Calculated properties

## trigonal Al3N2P [P3m1]
PET-OMat-S (machine-learned potential) results
cell volume per atom: 13.4 Å³ per atom

## RbNiP3O9 [R3]
MACE-MPA-0 (machine-learned potential) results
C44: 34.92 GPa
VRH Poisson's ratio: 0.191
longitudinal acoustic velocity (polycrystalline average): 5.177 km/s
transverse wave speed c_T in a polycrystalline solid: 3.201 km/s
Debye temperature derived from elastic moduli: 420.1 K

## monoclinic C2N5Ti7 [C2/m], C2/m-ordered, unlike-pair fraction 48%
DFT-PBE results
cell volume per atom: 9.7 Å³ per atom

## cubic gadolinium hexaboride [Pm-3m]
DFT-PBE results
cell volume per atom: 9.9 Å³ per atom
measured: volume 9.93 Å³/atom (diffraction)

## tetragonal CoNiW2 [P4/mmm]
DFT-PBE results
remark: not the ground state
density of states within about 0.2 eV of the Fermi energy: 1.176 states/eV per atom
spin polarisation in the vicinity of the Fermi level: 1.19 %
largest on-site spin moment: 0.546 μ_B

## rhombohedral F3LiV [R-3]
WC results
net magnetic moment μ: 0.00 μB per atom

## rhombohedral CNNbTa [R3m], shear strain of +2.25% between the [1-100] and [0001] directions
DFT-PBE results
mean nearest-neighbour (NN) spacing: 2.183 angstrom
shortest Nb nearest-neighbour distance: 2.179 angstrom
longest Nb bond length in the first coordination shell: 2.351 angstrom

## tetragonal Ba2NbO6Ru [P4/mmm], uniaxial [110] strain of +1%
HSE03 results
net magnetic moment μ: 0.11 μB per atom